Computed values

| Compound | Space group | System | Method | Remark | Result | experiment |
|---|---|---|---|---|---|---|
| I1 In2 Sb1 | - | two-dimensional structure | vdW-DF-C09 | - | harmonic average of the effective mass of holes over crystal directions 0.185 m_0 | - |
| Co1 Cu1 Ni1 Pt1 | Pmmm, No. 47 | +0.75% (100) biaxial strain | DFT (LDA) | - | magnetic moment 0.64 μ_B/atom | - |
| hexagonal Ta5Si3 | P63/mcm, No. 193 | - | MACE-MPA-0 (machine-learned potential) | - | formation energy -0.52 eV per atom | Ta5Si3 (tetragonal, I4/mcm): formation enthalpy = -334.7 kJ/mol (298 K) |
| C3 Nb1 Ta2 | C2/m, No. 12 | - | PET-OMat-S (machine-learned potential) | - | frequency of the lowest Γ-point optical mode (negative values denote imaginary frequencies) 82.36 cm^-1 | - |
| C6 Hf1 Ta5 | P-3m1, No. 164 | - | PET-OMAD-S (machine-learned potential) | - | frequency of the lowest Γ-point optical mode (negative values denote imaginary frequencies) 71.55 cm^-1 | - |
| HfSiC2 | P63mc | - | PET-OMAD-S (machine-learned potential) | - | elastic stiffness c44 28.69 GPa; νH 0.347; isotropic aggregate VP 5.721 km/s; transverse sound velocity vt of the polycrystalline aggregate 2.769 km/s; elastic-constant Debye temperature TD 393.4 K | - |
| cristobalite-type BPO4 | - | -1.6% (001) biaxial strain | DFT-PBEsol | without LO-TO splitting | highest Γ-point phonon frequency 1093 cm^-1 | - |
| Mo3Cr3Si2 | R32 | +1.5% uniaxial strain along [0001] | DFT-r2SCAN | - | density of electronic states g(E) within roughly 0.2 eV on either side of the Fermi level 0.592 states/eV per atom; strain energy Es 3.074 meV atom⁻¹; stress along the uniaxial loading direction (positive for tension) 5.047 GPa | - |
| ordered In0.4Ga0.4Al0.2N | C2221, No. 20 | ε_[010] = -0.5%, uniaxial | CHGNet 0.3.0+D3(BJ) (machine-learned potential) | - | cell volume per atom 12.8 Å^3/atom | - |
| ordered GaP0.25Sb0.75 | Pmm2, No. 25 | with the lattice vectors of In4PSb3 | DFT-PBEsol | - | bulk modulus B 18 GPa | - |
| CsMnI3 | P63/mmc | +3.6% shear strain between [1-100] and [0001] | DFT (LDA) | - | largest single-site spin moment (m_max) 4.202 μ_B; strain energy Es 0.725 meV atom⁻¹; shear stress 0.195 GPa | unstrained CsMnI3 (P63/mmc): ordered moment = 3.7 μB (powder, for Mn, neutron diffraction) |
| O2 Sn1 | I4/m, No. 87 | ε_[001] = +0.8%, uniaxial | vdW-DF-cx | - | computed minimum vertical band gap 1.529 eV | unstrained O2 Sn1 (P42/mnm): band gap = 3.5 eV (approximate) |